DFT results

hexagonal TiTaCN (P6_3mc, no. 186) by r²SCAN → D_calc 10.28 g/cc, energy above the lowest-energy combination of other phases 38 meV atom⁻¹, cohesive energy 7.54 eV atom⁻¹, density of states at the Fermi level 0.12 per eV per atom
rhombohedral ZnHfO3 (R-3c, no. 167) by HSE → calculated direct gap Eg^dir 5.24 eV, D_calc 8.17 g/cc, energy above the lowest-energy combination of other phases 80 meV atom⁻¹
monoclinic CuMg11Ni12O24 (C2/m, no. 12) by r²SCAN+U → heat of formation -2.05 eV atom⁻¹
(100) monoclinic Pb2InTe2Br surface (P2_1/m, no. 11) by r²SCAN+rVV10 → valence band maximum below the vacuum level 5.17 eV
AlB2-type ZrB2 (P6/mmm, no. 191) by r²SCAN → D_calc 6.07 g/cc, energy above the lowest-energy combination of other phases -279 meV atom⁻¹, cohesive energy 7.09 eV atom⁻¹, density of states at the Fermi level 0.09 per eV per atom; vs measured: density 6.1 g/cm³ (theoretical density), cohesive energy 6.9983 eV per atom (derived from formation enthalpy at 298 K)
(11-22) omega-Hf surface by r²SCAN → surface energy σ 2.00 J m-2
orthorhombic Nb2S3 (Pnma, no. 62) by r²SCAN → cell volume per atom 18.4 Å³ per atom
rhombohedral MgHfO3 (R3c, no. 161) by a hybrid's calculation of manganese's light (HSE06 ΔSCF on r²SCAN+U's structure, scaled to measurement) → luminescence energy of divalent manganese 1.76 eV